Computed values

[SCAN] AgTa (space group Cmmm, orthorhombic): atomic volume = 17 Å^3/atom
[DFT-PBEsol] Al₄TaTi (space group F222, orthorhombic): density of states within about 0.2 eV of the Fermi energy = 1.089 states/eV per atom, largest on-site spin moment = 0.000 μ_B
[DFT-PBEsol] NbSrSbS₆ (space group P312, trigonal): enthalpy of formation = -1.0 eV atom⁻¹
[SevenNet-0+D3(BJ) (machine-learned potential)] ordered InP₀.₅As₀.₅ (space group Pmn2₁, orthorhombic), +0.5% uniaxial strain along [100]: energy difference ΔE with respect to the unstrained lattice = 0.126 meV per atom, uniaxial stress (tension positive) = 0.308 GPa
[PBEsol+U] TiCdPr₂O₆ (space group Fm-3m, cubic): net magnetic moment μ = 0.4 μB per atom
[DFT (r2SCAN)] GaScYN₃ (space group P3m1, trigonal), on the lattice of YScInN3: hole eff. mass (directional harmonic avg.) = 0.645 m₀
[DFT-PBEsol] CrTaV₂C₄ (space group C2/m, monoclinic): atomic volume = 9 Å^3/atom
[PBE+D3(BJ)] SnCuO₂ (space group Imma, orthorhombic) (remark: not the ground state): atomic volume = 17 Å^3/atom
[PET-OMat-S (machine-learned potential)] NbZrN₂ (space group P4/mmm, tetragonal), -1.5% biaxial strain in the (001) plane: energy difference ΔE with respect to the unstrained lattice = 10.14 meV per atom, mean in-plane stress σ_∥ (positive = tensile) = -9.719 GPa
[DFT-PBE] NaLi3H4 (space group Pmmm), +1.5% biaxial strain in the (100) plane: atomic volume = 10 Å^3/atom
[DFT-PBE] tetragonal ZrOS, +2% biaxial strain in the (001) plane: strain perpendicular to the (001) plane = -1.500 %
[DFT-PBEsol] ordered Sn₀.₅Ge₀.₅ (space group F-43m, cubic): atomic volume = 29 Å^3/atom
[DFT-PBE] Pb₄SnC₃Ge₂ (space group P3m1, trigonal): atomic volume = 23 Å^3/atom
[GLLB-SC] InGaN2 (space group Pmn21), +2% biaxial strain in the (001) plane: theoretical lowest direct bandgap = 0.937 eV [lab value: In0.5Ga0.5N (alloy, wurtzite, P63mc): band gap 1.75 eV (film, 295 K, optical absorption)]
[DFT-PBEsol] AlScO₃ (space group Cm, monoclinic), -3.6% uniaxial strain along [001]: distance from oxygen to the furthest atom in its first coordination sphere = 2.141 angstrom, average lateral strain = 0.660 %
[BLYP] MoNa₂O₄ (space group Fd-3m, cubic), +1% biaxial strain in the (001) plane: atomic volume = 15 Å^3/atom [lab value: unstrained MoNa2O4 (Fd-3m): volume 13.50 Å³/atom (298 K, diffraction)]
[DFT (r2SCAN)] SnSi2CGe2 (space group Cm), +2.4% biaxial strain in the (001) plane: energy difference ΔE with respect to the unstrained lattice = 11.97 meV per atom, mean in-plane stress σ_∥ (positive = tensile) = 4.227 GPa
[optB88-vdW] YGa₂BN₄ (space group P3m1, trigonal): theoretical energy gap = 1.3 eV
[PET-OMat-S (machine-learned potential)] AgCuAl4 (space group Cmmm): atomic volume = 18 Å^3/atom
[hybrid DFT (HSE06)] CrOCl, atomically thin sheet: ionisation energy = 7.5 eV
[PBE+D3(BJ)] beta-AuSe, started as C2/m (form 1): closest interatomic contact involving gold = 2.480 angstrom
[DFT-PBE] CrZn₃Cs₂P₄ (space group C222, orthorhombic): length of lattice vector a = 5.752 angstrom, length of lattice vector b = 14.81 angstrom, unit-cell edge length c = 5.744 angstrom
[DFT (r2SCAN)] MoW₂TaS₈ (space group Pmm2, orthorhombic) (remark: doubtful: it includes the strain energy of another functional's geometry): enthalpy of formation = -1.0 eV atom⁻¹
[PBEsol+D3(BJ)] ordered In₀.₇₅Ga₀.₂₅Se (space group P3m1, trigonal), -2% biaxial strain in the (0001) plane: theoretical energy gap = 0.6 eV